We ran r2SCAN on Ba$_{3}$Si$_{2}$O$_{7}$ (P2$_{1}$/c, #14) (remark: without LO-TO splitting) and found that its highest optical phonon frequency at Γ is 1000 1/cm.
As measured, YPO4 (I41/amd) has an optical gap of 8.55 eV (powder, 7 K, exciton peak in VUV luminescence excitation spectrum). When monazite-type YPO$_{4}$ is calculated with r2SCAN, the calculated electronic band gap is 6.39 eV.